First-principles data

At the DFT (PBEsol) level, LaNi4Si [Cmmm] shows a lattice constant a of 5.165 Å, a lattice constant b of 8.196 Å, a lattice constant c of 3.945 Å, a density of 7.989 g/cm³ and a mean distance to the nearest neighbour of 2.455 Å.
According to OFR2, rhombohedral NbNi3 [R-3m] (remark: doubtful: it includes the strain energy of another functional's geometry) has a formation energy of -0.27 eV/atom. As measured, NbNi3 (Pmmn) has a formation enthalpy of -127.2 kJ/mol (powder, calorimetry).
At the DFT (r2SCAN) level, LiLa2FeO6 [R-3] (remark: not the ground state; doubtful) shows a hole mass (harmonic mean over directions) of 1.511 m_e.
According to optB88-vdW, monoclinic ZrSnPtSe3Te3 [Cm] has a density of states within about 0.4 eV of the Fermi level of 0.230 states/eV per atom.
At the SevenNet-0 (machine-learned potential) level, tetragonal Ti5RuFe4 [P4/mmm] (+0.8% strain applied along the [110] axis) shows an energy relative to the unstrained cell of 0.204 meV/atom and a uniaxial stress, positive in tension of 0.625 GPa.
At the hybrid DFT (HSE06) level, tetragonal Li3GaTe4 [I-42m] shows a calculated band gap of 0.00 eV.
According to DFT (r2SCAN), Ag2BiSbO4 [C2] has a lowest optical phonon at the zone centre (negative if imaginary) of 21.66 cm⁻¹, a mean electronic relative permittivity of 5.598 and a long-wavelength refractive index (mean over directions) of 2.366.
At the DFT (r2SCAN) level, Ti2SnSiO8 [Imm2] shows a calculated smallest direct gap of 2.078 eV.
According to HSE06+D3(BJ), C6F8O4 [P-1] (at 6 GPa) has a volume of 9.7 Å³/atom.
According to PET-OMat-S (machine-learned potential), monoclinic Ba2SrPbTe4 [P2/m] (in the Ba2SrCaTe4 lattice) has a shear modulus (Hill average) of 18.06 GPa, a Young's modulus (Hill average) of 45.89 GPa, a Poisson's ratio (Hill average) of 0.271, a longitudinal speed of sound in a polycrystal of 3.193 km/s, a transverse speed of sound in a polycrystal of 1.791 km/s and an elastic Debye temperature of 173.8 K.
According to HSE06@PBE, trigonal lead metaantimonate [P-31m] (under 5 GPa) has a calculated band gap of 3.12 eV. Experiment gives PbSb2O6 (P-31m) an optical gap of 3.54 eV (taking the edge as indirect, at an unstated temperature, by diffuse reflectance, on a powder).
At the vdW-DF level, monoclinic ReSnTeS2Se [Cm] ((010) biaxial strain, ε = +3%) shows a density of states within about 0.4 eV of the Fermi level of 0.405 states/eV per atom.
At the hybrid DFT (HSE06) level, cubic NaAu3HfTe4 [P-43m] shows a volume of 31.2 Å³/atom.
At the DFT-LDA level, monoclinic ordered AgGaS0.5Te1.5 [Pm] (P1 site ordering, fraction of unlike pairs = 50%) (remark: doubtful: it includes the strain energy of another functional's geometry) shows an energy relative to the C2 order of 98.31 meV/atom.
According to r2SCAN+D3(BJ), triclinic C4H6N4O3Se2 [P-1] ((100) biaxial strain, ε = -0.8%) (remark: doubtful) has a hole mass (harmonic mean over directions) of 5.908 m_e.
At the SevenNet-0 (machine-learned potential) level, tetragonal Mn3Pt12Cu [P4/mmm] shows a bulk modulus of 218 GPa.